crystal & symmetry & case & theory & remark & result & experiment \\
\hline
tetragonal erbium phosphate & - & - & r²SCAN & 4f moments left out & magnetic moment 0.00 μB per atom & - \\
PbCaSr & Pnma & element: Sr & r2SCAN, harmonic & - & lowest optical phonon at Γ (negative if imaginary) by r2SCAN 50 cm⁻¹; highest phonon at Γ without the LO shift by r2SCAN 183 cm⁻¹; lowest phonon among the waves that double the cell (negative if imaginary) by r2SCAN 31 cm⁻¹; most imaginary phonon (negative, or 0 if there is none) by r2SCAN 0 cm⁻¹; top of the phonon spectrum by r2SCAN 190 cm⁻¹; mean phonon frequency by r2SCAN 102 cm⁻¹ & - \\
MgLu$_{3}$N & Pm$\bar{3}$m & - & r2SCAN+rVV10 & - & magnetic moment 0.00 μB per atom & - \\
BaMnZnP2 & I-4m2 & - & r²SCAN & - & hole mass in the heaviest direction 0.77 mₑ; holes' distance to the next band at their edge 1.13 eV; electrons' least distance to the next band, among the states near their edge 0.02 eV; holes' least distance to the next band, among the states near their edge 0.96 eV & - \\
ordered Sn$_{0.5}$Ge$_{0.5}$I$_{2}$ & P2/m & - & vdW-DF-cx & - & formation energy -0.41 eV per atom & - \\
2H-tin disulfide & - & - & derived from perturbation theory for the dielectric response (r2SCAN) & - & largest principal refractive index 2.74; mean Born charge of Sn 3.86 e & - \\
scheelite-type PbWO4 & I41/a & - & r²SCAN & - & highest zone-centre line's slope with pressure 2.36 cm⁻¹ per GPa; highest zone-centre line's Grüneisen parameter 0.19; highest Raman-active line's slope with pressure 1.70 cm⁻¹ per GPa; least Grüneisen parameter of a zone-centre line above 50 cm⁻¹ -0.52; bulk modulus under hydrostatic pressure 75 GPa; highest vibration at Γ, without the longitudinal shift 918 cm⁻¹ & highest zone-centre phonon 906 cm⁻¹ (scheelite, 300 K, Raman scattering) \\
mercury(II) molybdate & Pmn2$_{1}$ & - & r²SCAN & - & formation energy -1.51 eV per atom & - \\